Rb2HgF4 (rubidium mercury fluoride) [I4/mmm] by LAK -> volume per atom 20.8 Å³ per atom
hexagonal LaCl3 [P63/m] by r2SCAN meta-GGA -> volume per atom 26.9 Å³ per atom
Cu2ScGaO4 (copper scandium gallium oxide) [P-3m1] by r2SCAN meta-GGA -> volume per atom 11.9 Å³ per atom
copper cobalt tin selenide [C2] by DFT (PBEsol) -> volume per atom 22.2 Å³ per atom [experimental value: Cu2CoSnSe4 (I-42m): volume 22.72 Å³/atom (diffraction)]
Fe3GaO6 (iron gallium oxide) [R3], biaxially strained by -0.5% in the (0001) plane by DFT (PBE) -> volume per atom 10.1 Å³ per atom
cubic tungsten trioxide by DFT-LDA -> volume per atom 13.5 Å³ per atom [experimental value: WO3 (P21/c): volume 13.24 Å³/atom (diffraction)]
V6SnSb (vanadium tin antimonide) [Pm-3], biaxially strained by -2% in the (110) plane by DFT (PBE) -> volume per atom 14.9 Å³ per atom
α-Sn [Fd-3m] by DFT-LDA -> volume per atom 34.0 Å³ per atom [experimental value: volume 34.19 Å³/atom (diffraction)]
γ-lithium phosphate, biaxially strained by -1% in the (001) plane by DFT (PBEsol) -> volume per atom 9.7 Å³ per atom [experimental value: unstrained Li3PO4 (Pnma): volume 9.89 Å³/atom (diffraction)]
HfSnS4 (hafnium tin sulfide) [Cmmm] by DFT (PBE) -> volume per atom 23.5 Å³ per atom
silver arsenide [Pmm2], biaxially strained by +1% in the (001) plane by rev-vdW-DF2 -> volume per atom 18.2 Å³ per atom
As2AlB3N6 [P3m1] by r²SCAN+D3(BJ) -> volume per atom 10.7 Å³ per atom
Si2CGe [Pm], uniaxial strain ∥ [001]: +2.4% by DFT (PBEsol) -> volume per atom 15.5 Å³ per atom
perovskite-type RbNbO3 [Amm2], +2% biaxial strain in the (001) plane by DFT (PBEsol) -> volume per atom 13.8 Å³ per atom [experimental value: unstrained RbNbO3 (Amm2): volume 13.63 Å³/atom (300 K, diffraction)]
HfZrPt4 intermetallic [F-43m] by PET-OMat-S (machine-learned potential) -> volume per atom 17.6 Å³ per atom
Rh [Fm-3m] by DFT (PBE) -> volume per atom 14.1 Å³ per atom [experimental value: volume 13.75 Å³/atom (diffraction)]
Na4SnO3 (sodium tin oxide) [Cc], biaxially strained by -1.6% in the (100) plane by MACE-MPA-0+D3(BJ) (machine-learned potential) -> volume per atom 16.0 Å³ per atom
LaY3O6 (lanthanum yttrium oxide) [Cm], uniaxial strain ∥ [001]: +0.8% by DFT (PBEsol) -> volume per atom 14.0 Å³ per atom
CdSnO2 (cadmium tin oxide) [P4mm], P = 1 GPa by PBE+D3(BJ) -> volume per atom 16.3 Å³ per atom
NbW3S8 (niobium tungsten sulfide) [Pmm2] by GFN1-xTB (tight binding) -> volume per atom 16.9 Å³ per atom
MgCd4Te5 [I-4m2] by PET-OMat-S (machine-learned potential) -> volume per atom 36.0 Å³ per atom
zirconium titanate [Cmmm], biaxially strained by +0.5% in the (001) plane by PET-OMAD-S (machine-learned potential) -> volume per atom 11.6 Å³ per atom
iron palladium [Pm-3m] by PET-OMat-S (machine-learned potential) (remark: not the ground state) -> volume per atom 14.1 Å³ per atom
ZnCd2S2Se [Imm2] by DFT-LDA -> volume per atom 23.4 Å³ per atom